Task: estimate the DFT-LDA result for α-Si₃N₄.
Answer: computed band gap 4.47 eV
When Si3N4 (P31c) is measured, the optical gap is 5.6 eV (powder, diffuse reflectance edge).

Q: What does DFT (PBE) give for Li₂GeWO₆ (R-3) (+2.4% biaxial strain in the (10-10) plane)?
A: The computed band gap is 2.43 eV.

Task: estimate the GW (G₀W₀@PBE) result for TaNbO5 (Pm).
Answer: computed band gap 3.44 eV

Q: What does DFT (PBEsol) give for AlGaN2 (P3m1) (-3% biaxial strain in the (11-20) plane)?
A: The computed band gap is 3.02 eV.

Task: estimate the DFT (PBEsol) result for Co₆MoSi₆ (P6/mmm).
Answer: computed band gap 0.00 eV

Q: What does HSE06@PBE give for HfZrO₄ (Pc) (+2.4% uniaxial strain along [010], other dimensions held)?
A: The computed band gap is 6.03 eV.

Q: What does HSE06@PBE give for NaGaS₂ (I4/mcm)?
A: The computed band gap is 3.59 eV.

Q: What does HSE06@PBE give for Rb₄CdAsP (R3m) (on the lattice of K4CdAsP)?
A: The computed band gap is 1.36 eV.

Task: estimate the HSE06 hybrid DFT result for Ta₃NbO₁₀ (Amm2) (+1.5% uniaxial strain along [100], other dimensions held).
Answer: computed band gap 4.09 eV

Q: What does AM05 give for In₂GaAl₂P₅ (Cm) (-1% biaxial strain in the (001) plane)?
A: The computed band gap is 1.50 eV.

Q: What does DFT (PBE) give for GeHf2C2Sn (P3m1)?
A: The computed band gap is 0.00 eV.

Q: What does HSE06 hybrid DFT give for wurtzite GaAs (P63mc)?
A: The computed band gap is 1.32 eV.
When GaAs (phase not stated) is measured, the band gap is 1.4 eV (cesiated surface).